DFT results

Calculations on β-cobalt aluminide (biaxial ε_∥ = +2.25%, (111) plane) with DFT-LDA yield a density of states N(E) averaged over approximately E_F ± 0.2 eV of 0.466 states/eV per atom, an average Fermi velocity of 3.092 10⁵ m/s, a strain-induced change in total energy of 15.54 meV per atom and a half-trace of the in-plane stress tensor (compression negative) of 9.812 GPa. Calculations on trigonal HfSiC₂ (P3m1, No. 156) (-2.4% strain applied along the [11̄00] axis) with r²SCAN yield an electron effective mass of 0.35 m_0. With GGA-PBEsol, we obtain for tetragonal InCuTi₂ (I4/mmm, No. 139) a compression modulus of 123 GPa. Calculations on GaAl3N4 (P-4m2) with GGA-PBEsol yield a G_VRH of 115.6 GPa, an E_VRH of 290.3 GPa, a single-crystal elastic constant C11 of 393.2 GPa, a single-crystal elastic constant C12 of 47.31 GPa and a single-crystal elastic constant C13 of 155.9 GPa. With GGA-PBEsol, we obtain for CdCl2 (Pnnm) (on the lattice of CaCl2) a Poisson's ratio ν_H in the Hill approximation of 0.305, a polycrystalline transverse sound velocity of 1.421 km s⁻¹ and a θ_D^el of 156.5 K. Calculations on wurtzite CdS (P63mc) with HSE yield a computed E_g (direct) of 1.968 eV. In experiments on CdS (P63mc), the band gap is 2.58 eV (at 1.3 K). With r2SCANh, we obtain for KH (Fm-3m) a computed energy band gap of 4.53 eV. Calculations on RuRhAgAl (F-43m) with r²SCAN yield a density of states N(E) averaged over approximately E_F ± 0.2 eV of 1.099 states/eV per atom and an average Fermi velocity of 3.103 10⁵ m/s. With GLLB-SC, we obtain for B4 magnesium sulfide a hole effective mass m_h* harmonically averaged over directions of 0.789 m_0. Calculations on NaCl-type calcium telluride with DFT-LDA yield an atomic volume of 30.1 Å^3/atom. In experiments on CaTe (Fm-3m), the volume is 31.93 Å³/atom (diffraction). Calculations on tetragonal Cu₂SrSi₂ (I4/mmm, No. 139) with PET-OMAD-S (machine-learned potential) yield a single-crystal elastic constant C44 of 68.17 GPa, a Poisson's ratio ν_H in the Hill approximation of 0.219, a longitudinal wave speed c_L in a polycrystal of 5.557 km s⁻¹, a polycrystalline transverse sound velocity of 3.333 km s⁻¹ and a θ_D^el of 428.3 K. With GGA-PBEsol, we obtain for tetragonal TaTiB₂ (P4/mmm, No. 123) a formation energy of -0.56 eV/atom.